Calculated properties

Q: What does r²SCAN+DMFT at 600 K with J = 0.35 eV and a fixed double counting, paramagnetic give for TaCr$_{2}$C$_{2}$P (P6$_{3}$/mmc) (j: 0.35, double counting: fixed, bands: r2scan, kelvin: 600)?
A: The DMFT gap in the paramagnetic phase is 0.0 eV, the effective mass enhancement from dynamical mean-field theory is 1.38, the coefficient of the T-linear electronic heat capacity per formula unit in DMFT is 14.5 mJ/(mol K²), the largest screened local moment along one axis from paramagnetic DMFT is 0.36 μB and the max. local √⟨m_z²⟩ (DMFT) is 1.80 μB.

Task: estimate the r²SCAN+DMFT at 600 K with a fixed double counting, paramagnetic result for Mo$_{2}$Ga$_{2}$C (P6$_{3}$/mmc).
Answer: DMFT gap in the paramagnetic phase 0.0 eV, effective mass enhancement from dynamical mean-field theory 1.10, coefficient of the T-linear electronic heat capacity per formula unit in DMFT 4.7 mJ/(mol K²), max. local √⟨m_z²⟩ (DMFT) 1.74 μB and largest screened local moment along one axis from paramagnetic DMFT 0.09 μB
As measured, it has a band gap of 0 eV (metallic, no gap).

Task: estimate the r²SCAN+DMFT at 600 K with a fixed double counting, paramagnetic result for MnNbMo$_{6}$S$_{16}$ (P$\bar{6}$m2) (double counting: fixed, bands: r2scan, kelvin: 600).
Answer: DMFT gap in the paramagnetic phase 0.0 eV

Q: What does PBEsol+DMFT at 600 K with a fixed double counting, paramagnetic give for Cu$_{9}$Co$_{8}$Se$_{16}$ (I$\bar{4}$2m) (double counting: fixed, bands: pbesol, kelvin: 600)?
A: The DMFT gap in the paramagnetic phase is 0.0 eV, the effective mass enhancement from dynamical mean-field theory is 1.60, the coefficient of the T-linear electronic heat capacity per formula unit in DMFT is 114.7 mJ/(mol K²), the largest screened local moment along one axis from paramagnetic DMFT is 0.74 μB and the max. local √⟨m_z²⟩ (DMFT) is 1.62 μB.